Calculated properties

At the r2SCAN meta-GGA level, ScGaS₃ (11-20) (space group P6₁) shows a surface energy σ of 0.53 J m⁻².

According to AMSET without the carriers' screening of phonons (r2SCAN's bands fitted to HSE06's, with spin-orbit coupling), ScSiTe₃ (space group R-3) (temperature: 600, bands: hse06, carriers: electrons, doping: 19) has a μ_n at 600 K from AMSET of 25 cm2/V·s, an AMSET electron mobility along the second-best axis at 600 K of 38 cm2/V·s, a Fröhlich scattering fraction for electrons in the impurity-free crystal at 600 K of 97 %, a 1/τ_POP (electrons, pure crystal, 600 K) of 92.3 per ps, a μ_e (n = 10¹⁹ cm⁻³, 600 K, AMSET) of 20 cm2/V·s and an electron conductivity σ_n at 600 K (10¹⁹ electrons/cm³, AMSET) of 31 S/cm.

As measured, Ba2GdSbO6 (Fm-3m) has a band gap of 4.46 eV (UV-Vis reflectance). According to HSE06 hybrid DFT, double perovskite Ba₂GdSbO₆ has a calculated band gap E_g of 5.63 eV.

According to r2SCAN+rVV10, MgTlAlGeAs₄ (space group I-4) has a calculated band gap E_g of 0.80 eV.

At the r2SCAN meta-GGA level, Ti₃Nb₂CN₄ (space group P-3m1) shows an atomic volume of 10.1 Å³ per atom.

At the r2SCAN+rVV10 level, InAlP2 (space group P-42c) shows a net magnetization of 0.00 μB/atom.

According to r2SCAN meta-GGA, DyNiCuSi₂ (space group P4/nmm) has a shear elastic modulus of 78 GPa and a Young's modulus of 198 GPa.

According to DFT (PBEsol), Ra3Bi4O12 (space group P4/mmm) has a theoretical density of 8.84 g/cm3, a formation energy ΔE_cp relative to the most competing phases of 42 meV/atom and a DOS at the Fermi level of 0.10 per eV per atom.